Computed values

With DFT (PBEsol), we obtain for anatase-type tin(IV) oxide a ΔHf of -1.70 eV/atom. Experimentally, SnO2 (rutile, P42/mnm) has a formation enthalpy of -138.8 kcal/mol.

Calculations on Si6C5Ge (P3m1, trigonal) with GFN1-xTB (tight binding) yield a V/N of 13.4 Å³ per atom.

Calculations on W3ReS8 (P-6m2, hexagonal) with r2SCAN+rVV10 yield an electronic DOS in a window of about ±0.4 eV centered on the Fermi energy of 0.237 states/eV per atom.

With r2SCAN meta-GGA, we obtain for TiW (Pm-3m, cubic) (+1.2% axial strain in the [111] direction) a V/N of 16.0 Å³ per atom.

Calculations on FeCoNi (P3m1, trigonal) ((0001) in-plane biaxial strain of +1.5%) with MEAM (force field) yield an E_strain of 5.244 meV/atom and a mean biaxial stress (tension positive) of 4.792 GPa.

Calculations on titanium monoarsenide (Fm-3m, cubic) with DFT-LDA yield an electronic DOS in a window of about ±0.2 eV centered on the Fermi energy of 0.804 states/eV per atom and a mean Fermi velocity ⟨vF⟩ of 4.235 10⁵ m/s.

With MACE-MPA-0 (machine-learned potential), we obtain for Sr2CuSbO6 (Fm-3m, cubic) (+2% uniaxial deformation along [001], cell otherwise fixed) an E_strain of 2.457 meV/atom and a σ (uniaxial, tension positive) of 2.861 GPa.

Calculations on SnPbSeTe (P4/mmm) (-1.5% uniaxial strain along [001]) with DFT-LDA yield a V/N of 28.7 Å³ per atom.

Calculations on MoCu5 (R-3c) (+3% biaxial strain in the (0001) plane, other dimensions held) with DFT-LDA yield a mean nearest-neighbour distance of 2.566 Å, a distance from copper to the closest atom in its first coordination shell of 2.552 Å and a maximum distance from Cu to its first-shell neighbors of 2.661 Å.

Calculations on ordered W0.125Mo0.875N (P-6m2, hexagonal) ((0001) in-plane biaxial strain of +1.6%) with rev-vdW-DF2 yield an electronic DOS in a window of about ±0.4 eV centered on the Fermi energy of 0.426 states/eV per atom.

With DFT (PBE), we obtain for SnSi2O6 (C222, orthorhombic) (remark: without LO-TO splitting) a highest-frequency Γ mode without LO–TO splitting of 1138 1/cm.

With SevenNet-l3i5 (machine-learned potential), we obtain for Ca3Ag2 (P4/mbm, tetragonal) an arithmetic mean of the Voigt and Reuss shear moduli of 12.36 GPa, a VRH Young's modulus of 32.93 GPa, a single-crystal elastic constant C11 of 47.74 GPa, a single-crystal elastic constant C12 of 25.15 GPa, a single-crystal elastic constant C13 of 28.28 GPa and a single-crystal elastic constant C33 of 37.37 GPa.

With r2SCAN+rVV10, we obtain for CdSn3O4 (Pmm2, orthorhombic) (under 6 GPa pressure) (remark: doubtful) an electronic DOS in a window of about ±0.2 eV centered on the Fermi energy of 0.093 states/eV per atom.

With DFT (PBE), we obtain for a 2D sheet of tungsten(IV) telluride (biaxial in-plane strain ε = +1%) a conduction band minimum below the vacuum level of 3.76 eV.

With r2SCAN meta-GGA, we obtain for Na2MoO3 (C2/m, monoclinic) a crystal density of 4.751 g/cc, a mean nearest-neighbour distance of 2.084 Å, a lattice constant a of 5.460 Å, a b-axis length of 8.782 Å, a unit cell dimension c of 5.792 Å and a conventional unit-cell parameter β of 107.1 degrees.

With DFT (PBEsol), we obtain for ZrSiC2 (P63mc) (+1% biaxial strain in the (0001) plane) a lowest zone-center optical phonon frequency (negative if imaginary) of 19.11 1/cm.

Calculations on selenium disulphide (C2, monoclinic) ((010) in-plane biaxial strain of +2%) with PBE+D3(BJ) yield a static dielectric constant of 9.8.

With DFT (PBEsol), we obtain for BaSrZrSnO6 (F-43m, cubic) ((001) in-plane biaxial strain of +0.8%) a calculated bandgap energy of 4.19 eV.

Calculations on CaMg2Bi2 (P-3m1, trigonal) (-1.5% axial strain in the [11-20] direction) with DFT (PBEsol) yield a lowest zone-center optical phonon frequency (negative if imaginary) of 57.67 1/cm.

Calculations on alpha-LiFeO2-type lithium indate with DFT-LDA yield a me* of 0.29 m_0.

Calculations on Ag2CuAl (P3m1) with DFT-LDA yield an electronic DOS in a window of about ±0.2 eV centered on the Fermi energy of 0.204 states/eV per atom.

With PBE+U, we obtain for GdCoB4 (Pbam, orthorhombic) a total magnetic moment per atom of 1.16 Bohr magnetons per atom.

Calculations on TaNbN2 (P-6m2) (at 12 GPa) with MS2 (remark: doubtful: the k-mesh, or the interpolation on it, may be too coarse) yield a density of states at the Fermi level of 0.170 states/eV per atom.

With rev-vdW-DF2, we obtain for O3-NaScO2 (R-3m) (+3% biaxial strain in the (0001) plane) an E_strain of 19.89 meV/atom and a mean biaxial stress (tension positive) of 8.669 GPa.

Calculations on Ru2IrNi2Al5 (P4mm, tetragonal) with MACE-MPA-0 (machine-learned potential) yield an arithmetic mean of the Voigt and Reuss shear moduli of 104.7 GPa, a VRH Young's modulus of 266.1 GPa, a single-crystal elastic constant C11 of 313.5 GPa, a single-crystal elastic constant C12 of 132.7 GPa, a single-crystal elastic constant C13 of 130.8 GPa and a single-crystal elastic constant C33 of 329.6 GPa.

With DFT (PBE), we obtain for KAg2PS4 (I-42m, tetragonal) a lattice constant a of 6.613 Å, a unit cell dimension c of 8.570 Å, a crystal density of 3.669 g/cc and a mean nearest-neighbour distance of 2.345 Å. When it is measured, a = 6.647, c = 8.169 Å (diffraction).

Calculations on Ca3SnS (Pm-3m, cubic) with DFT (PBE) yield a ΔHf of -1.11 eV/atom.

With r2SCAN meta-GGA, we obtain for MgCd2S3 (P6_3mc, hexagonal) (under 4.5 GPa pressure) a ΔV/V0 of -6.266 %.

With r2SCAN meta-GGA, we obtain for moissanite-6H (carborundum) (initialized in the P63mc phase) a calculated smallest valence-to-conduction band gap at the same k-point of 3.555 eV. Experiment gives SiC (cubic, F-43m) a smallest direct gap of 6.0 eV (300 K).

With MACE-MPA-0+D3(BJ) (machine-learned potential), we obtain for ordered Ge1.5Si1.5N4 (Pm, monoclinic) a V/N of 11.4 Å³ per atom.

With DFT-LDA, we obtain for CdZnSSe (P3m1, trigonal) (under 2 GPa pressure) a V/N of 22.2 Å³ per atom.

Calculations on VW4Si10 (I4/mmm, tetragonal) (under 4 GPa pressure) with DFT (PBE) yield a V/N of 13.2 Å³ per atom.